Calculated properties

1. cubic perovskite KMgF<sub>3</sub>: DFT (PBEsol) calculated energy gap 6.79 eV
2. AsCl<sub>3</sub> (P2<sub>1</sub>2<sub>1</sub>2<sub>1</sub>, orthorhombic), uniaxially strained by -3% along [001]: HSE06@PBE calculated energy gap 4.86 eV
3. Sn<sub>2</sub>Ge<sub>2</sub>SeTe<sub>3</sub> (Cm, monoclinic), uniaxially strained by +0.75% along [001]: r2SCAN meta-GGA calculated energy gap 0.32 eV
4. Mg<sub>2</sub>Zn<sub>3</sub>S<sub>5</sub> (R3m, rhombohedral), (0001) biaxial strain, ε<sub>∥</sub> = +3%, ε<sub>⊥</sub> = 0: DFT (PBE) calculated energy gap 2.12 eV
5. Sc<sub>2</sub>BN<sub>3</sub> (C2/m, monoclinic): DFT (PBE) calculated energy gap 0.00 eV
6. K<sub>2</sub>HgO<sub>2</sub> (I4/mmm, tetragonal), uniaxially strained by +1% along [110]: HSE06@PBE calculated energy gap 3.59 eV
7. Zr<sub>4</sub>CSb<sub>4</sub> (I4/mmm, tetragonal): RPBE calculated energy gap 0.00 eV
8. PbTiO2S (P4/mmm): DFT (PBEsol) (remark: doubtful: the gap is so narrow that the bands may be crossed or inverted) calculated energy gap 0.06 eV
9. Cd<sub>4</sub>HgS<sub>5</sub> (P6<sub>3</sub>mc, hexagonal): HSE06@PBE calculated energy gap 1.57 eV
10. clinopyroxene MgGeO<sub>3</sub> (C2/c, monoclinic), at a pressure of 3 GPa: TPSS calculated energy gap 2.53 eV; vs lab value: MgGeO3 (Pbca) at ambient pressure: optical gap 5.68 eV (polycrystal, 295 K, diffuse reflectance)
11. Si2CGe (I-42d): optB88-vdW calculated energy gap 0.55 eV
12. B<sub>5</sub>N<sub>2</sub>P<sub>2</sub>As (Cm, monoclinic): LAK calculated energy gap 0.62 eV
13. orthorhombic MgGeN2 (Pna21), -1% biaxial strain in the (001) plane: HSE06@PBE calculated energy gap 4.45 eV; vs lab value: MgGeN2 (Pna21): band gap 4.28 eV (film, optical transmittance)
14. TiZr<sub>3</sub>O<sub>8</sub> (I4/mmm, tetragonal): r2SCAN meta-GGA calculated energy gap 2.07 eV
15. Al<sub>3</sub>P<sub>2</sub>As (P3m1, trigonal), uniaxially strained by +1.5% along [0001]: PBE0 calculated energy gap 2.70 eV
16. Y<sub>3</sub>Hf<sub>3</sub>CoHg<sub>2</sub> (Amm2, orthorhombic), uniaxially strained by -2.4% along [010]: DFT (PBEsol) calculated energy gap 0.00 eV